First-principles data

Compound  Symmetry  Functional  Remark  Result  observed
W5B21  P63/m  BEEF-vdW  in the model cell's axes, which needn't be the real crystal's  second-order elastic constant C11 611 GPa; second-order elastic constant C12 108 GPa; second-order elastic constant C13 145 GPa; second-order elastic constant C33 527 GPa; second-order elastic constant C44 258 GPa; second-order elastic constant C66 252 GPa  -
8H hexagonal perovskite LiBa₄Ta₃O₁₂  -  revPBE+D3  -  lattice parameter along the a axis 5.803 Å; unit cell dimension c 19.150 Å  a = 5.802, c = 19.085 Å (diffraction)
brownmillerite-type Sr₂Co₂O₅  Ima2, #46  r2SCAN+rVV10  in its own antiferromagnetic order  total magnetic moment per atom 0.00 Bohr magnetons per atom  -
Rb₂In₂(Te₄O₁₀)(TeO₃)₂  P1̄, #2  PBE0  -  computed band gap 5.12 eV  -